At the DFT (PBEsol) level, Ba2PtAl (R3m) shows an E_f of -0.58 eV per atom.
According to Slack's formula on r²SCAN's elastic constants, BaPdS2 (Cmcm, no. 63) has a κL (Slack, 300 K) of 1.7 W/(m·K).
According to r²SCAN+rVV10, MgCrO4 (Cmcm, no. 63) has a volume per atom of 11.8 Å3/atom. Experimentally, MgCrO4 (Cmcm) has a volume of 11.78 Å³/atom (diffraction).
At the r²SCAN+rVV10 level, Sr2CaWO6 (P21/c, no. 14) shows a B0 of 132 GPa.
At the G0W0 from r²SCAN level, Ba4GaSn3 (Pmm2, no. 25) shows a hot-electron lifetime at 2 eV (G0W0) of 4.3 fs, an electron IMFP at 2 eV (G0W0) of 2.0 nm, an electron IMFP at 5 eV (G0W0) of 0.7 nm, a τh at 2 eV (G₀W₀) of 2.9 fs and a hole IMFP at 2 eV (G0W0) of 1.0 nm.
At the HSE06+D3 level, NaLiS (P4/nmm) shows an E_f of -1.46 eV per atom.
At the r²SCAN+rVV10 level, the (10-1) facet of Ba2TeO5 (C2/c, no. 15) shows an ionization energy of 3.87 eV.
At the DFT (r2SCAN) level, BaCd2O3 (Immm, no. 71) shows a net magnetic moment μ of 0.00 μB/atom.
At the DFT (r2SCAN) level, the (107) facet of Mn2Pd3 (I4/mmm, no. 139) shows an E_vac − EF of 4.54 eV.
At the DFT (r2SCAN) level, GaSI (Pca21, no. 29) shows an optical dielectric constant of 4.69.
At the r²SCAN+rVV10 level, BeSnSb2 (I-42d, no. 122) shows a phonon thermal conductivity κph in the direction where it is highest, from the Boltzmann equation with r2SCAN at 300 K of 20.97 W/(m·K).
According to DFT (r2SCAN), delafossite CuGaO2 has an E_f of -1.51 eV per atom.
According to DFT (r2SCAN), MnCo2Ga4 (R-3m, no. 166) has a smallest principal plasma frequency of 1.28 eV, a highest Drude plasma frequency along any direction of 4.98 eV, an a-axis plasma frequency of 4.98 eV, a plasma frequency ωp along b of 4.98 eV, a plasma frequency for light polarized along c of 1.28 eV and an RMS Fermi velocity vF,rms of 4.95 10⁵ m/s.
According to r²SCAN+U, Mg2Ni3O5 (Immm, no. 71) has a G-modulus of 119 GPa and an elastic modulus (E) of 295 GPa.
At the DFT (r2SCAN) level, SrInAlTe4 (P4/nbm, no. 125) shows an ε_elec from r2SCAN of 7.26.
According to Boltzmann equation in r²SCAN, Sc2WO6 (P42/mnm, no. 136) has an off-diagonal share of the lattice thermal conductivity at 300 K from r2SCAN Boltzmann transport of 6.16 %, a lattice thermal conductivity anisotropy ratio κ_max/κ_min at 300 K (BTE, r2SCAN) of 1.09, a r2SCAN phonon thermal conductivity κph in the direction of poorest heat conduction at 300 K of 9.60 W/(m·K), an average phonon linewidth-to-frequency ratio at 300 K from the Boltzmann transport equation with r2SCAN of 2.29 % and a direction-averaged lattice contribution to the thermal conductivity at 300 K from Boltzmann transport theory at the r2SCAN level of 10.15 W/(m·K).